Computed values

r2SCAN meta-GGA predicts that Pb2SnTiO6 in Pmm2 has a calculated energy gap of 2.71 eV.
DFT (PBE) predicts that Ba2SbVO6 in P4/mmm (spin-paired calculation) has an energy relative to the ferromagnetically initialized configuration of 208.1 meV per V atom.
PET-OMAD-S (machine-learned potential) predicts that ε-FeSi has an isotropic shear modulus μ (Hill approximation) of 128.1 GPa, an E_Hill of 320.1 GPa, a c11 of 367.7 GPa, a c12 of 136.1 GPa, a c44 of 136.9 GPa and a Poisson's ratio νH in the Hill approximation of 0.250. In the lab, it shows a shear modulus of 116.5 GPa (ultrasonic interferometry with synchrotron X-rays), a Young's modulus of 310 GPa, a C11 of 316.7 GPa (single crystal, 300 K), a C12 of 113 GPa (single crystal, 300 K) and a C44 of 125.2 GPa (single crystal, 300 K).
DFT-LDA predicts that LuInTa2O8 in P2 has a calculated energy gap of 3.65 eV.